Calculations on MnCo4Ni3 (space group P-4m2) with PET-OMat-S (machine-learned potential) yield a lowest zone-center optical phonon frequency (negative if imaginary) of 146.0 cm⁻¹. Calculations on GaAl2As3 (space group Imm2) (at 4.5 GPa) with DFT-PBEsol yield a lowest zone-center optical phonon frequency (negative if imaginary) of 74.07 cm⁻¹, a direction-averaged optical dielectric constant of 10.26 and a n_avg (long-wavelength limit, mean over directions) of 3.204. With RPBE, we obtain for ScTlSe2 (space group R-3m) a lowest zone-center optical phonon frequency (negative if imaginary) of 41.07 cm⁻¹. Calculations on TiSiO4 (space group Cmmm) with SCAN yield a lowest zone-center optical phonon frequency (negative if imaginary) of -120.4 cm⁻¹. In the lab, ZnCO3 (R-3c) shows a refractive index of 1.7 and a size of the birefringence of 0.228 (smithsonite, at 589 nm). Calculations on calcite-type ZnCO3 with DFT-PBEsol yield a lowest zone-center optical phonon frequency (negative if imaginary) of 149.8 cm⁻¹, a direction-averaged optical dielectric constant of 3.486, a n_avg (long-wavelength limit, mean over directions) of 1.867 and a n_e − n_o of -0.255. Calculations on LiC6 (space group P6/mmm) (-1.5% biaxial strain parallel to (0001)) with PET-OMAD-S (machine-learned potential) yield a lowest zone-center optical phonon frequency (negative if imaginary) of 219.7 cm⁻¹. With MACE-MPA-0+D3(BJ) (machine-learned potential), we obtain for ordered In0.5Ga0.5Sb (space group P3m1) a lowest zone-center optical phonon frequency (negative if imaginary) of 38.66 cm⁻¹. Calculations on MoSeTe (space group P-6m2) with DFT (LDA) yield a lowest zone-center optical phonon frequency (negative if imaginary) of 29.68 cm⁻¹. With MACE-MPA-0 (machine-learned potential), we obtain for CaAl2C2 (space group P2/m) a lowest zone-center optical phonon frequency (negative if imaginary) of 149.7 cm⁻¹. As measured, unstrained Si3N4 (P63/m) has an electronic permittivity of 4. As measured, unstrained Si3N4 (β, P63/m) has a refractive index of 2.05 (at 589 nm, least principal value). Calculations on β-Si3N4 (space group P6_3/m) (under uniaxial strain of +3.6% in the [1-100] direction, other dimensions fixed) with DFT-PBE yield a lowest zone-center optical phonon frequency (negative if imaginary) of 182.2 cm⁻¹, a direction-averaged optical dielectric constant of 4.341 and a n_avg (long-wavelength limit, mean over directions) of 2.084. With PET-MAD-S 1.6 (machine-learned potential), we obtain for Hf2ZrTiSi4 (space group Pm) a lowest zone-center optical phonon frequency (negative if imaginary) of 117.1 cm⁻¹. With DFT-PBE, we obtain for CrMoO6 (space group P4mm) a lowest zone-center optical phonon frequency (negative if imaginary) of -1142 cm⁻¹. With DFT-PBEsol, we obtain for NbRuCoAl (space group P4mm) (-2.4% biaxial strain parallel to (001)) a lowest zone-center optical phonon frequency (negative if imaginary) of 164.2 cm⁻¹. Calculations on LaYS3 (space group P3m1) (+1% [11-20] uniaxial strain) with DFT-PBE yield a lowest zone-center optical phonon frequency (negative if imaginary) of 77.58 cm⁻¹. With MACE-MPA-0 (machine-learned potential), we obtain for breithauptite (NiSb) (space group P63/mmc) (+2% uniaxial strain along [0001]) a lowest zone-center optical phonon frequency (negative if imaginary) of 118.6 cm⁻¹. With DFT (LDA), we obtain for wurtzite Si0.5Ge0.5 (space group P6_3mc) a lowest zone-center optical phonon frequency (negative if imaginary) of 72.49 cm⁻¹. Experimentally, unstrained RbCl (Fm-3m) has an electronic permittivity of 2.18 (298 K). With DFT-PBEsol, we obtain for CsCl-type RbCl (+2.4% [110] uniaxial strain) a lowest zone-center optical phonon frequency (negative if imaginary) of 85.21 cm⁻¹ and a direction-averaged optical dielectric constant of 2.735. Experimentally, AlN (P63mc) at ambient pressure has an electronic permittivity of 4.6 and a refractive index of 2.15 (infrared). Calculations on wurtzite AlN (at 2.5 GPa) with DFT-PBEsol yield a lowest zone-center optical phonon frequency (negative if imaginary) of 234.3 cm⁻¹, a direction-averaged optical dielectric constant of 4.558, a n_avg (long-wavelength limit, mean over directions) of 2.135 and a n_e − n_o of 0.054. Calculations on HgZnAsBr (space group R3m) with MACE-MPA-0 (machine-learned potential) yield a lowest zone-center optical phonon frequency (negative if imaginary) of -44.98 cm⁻¹. Calculations on ordered GaSe0.75S0.25 (space group R3m) with PET-OMat-S+D3(BJ) (machine-learned potential) yield a lowest zone-center optical phonon frequency (negative if imaginary) of 20.31 cm⁻¹. Calculations on Fe2PtNi (space group Pmmm) with PET-OMat-S (machine-learned potential) yield a lowest zone-center optical phonon frequency (negative if imaginary) of 111.0 cm⁻¹. With PET-OMAD-S (machine-learned potential), we obtain for B5P3N2 (space group R3m) a lowest zone-center optical phonon frequency (negative if imaginary) of 160.1 cm⁻¹. Calculations on NaGa4 (space group I4/mmm) (-1.2% biaxial strain parallel to (001)) with DFT-PBEsol yield a lowest zone-center optical phonon frequency (negative if imaginary) of 61.38 cm⁻¹. With Buckingham (force field), we obtain for anatase TiO2 (-1% biaxial strain parallel to (100)) a lowest zone-center optical phonon frequency (negative if imaginary) of 224.2 cm⁻¹. With DFT (LDA), we obtain for Mg2SSe (space group P-4m2) (remark: doubtful: the pseudopotential, basis or grid may have caused an error) a lowest zone-center optical phonon frequency (negative if imaginary) of 152.5 cm⁻¹. Calculations on Ag2ZrWO6 (space group R-3) with PET-MAD-S 1.6 (machine-learned potential) yield a lowest zone-center optical phonon frequency (negative if imaginary) of 66.77 cm⁻¹. Calculations on RuCoAl2 (space group P4/mmm) with DFT (LDA) yield a lowest zone-center optical phonon frequency (negative if imaginary) of 187.7 cm⁻¹. Calculations on ordered PbGe0.5Si2.5 (space group Cm) with DFT-PBE yield a lowest zone-center optical phonon frequency (negative if imaginary) of 20.05 cm⁻¹. With PET-OMAD-S (machine-learned potential), we obtain for Ir2GaAs (space group P-6m2) a lowest zone-center optical phonon frequency (negative if imaginary) of 84.99 cm⁻¹. With PET-OMat-S (machine-learned potential), we obtain for PbSnSTe (space group Pmmn) (+2.4% [001] uniaxial strain) a lowest zone-center optical phonon frequency (negative if imaginary) of -40.09 cm⁻¹. Calculations on K2TaBiO6 (space group Amm2) with DFT-PBEsol yield a lowest zone-center optical phonon frequency (negative if imaginary) of 70.73 cm⁻¹. With DFT-PBE, we obtain for PtNiTe2 (space group P-3m1) a lowest zone-center optical phonon frequency (negative if imaginary) of 44.81 cm⁻¹.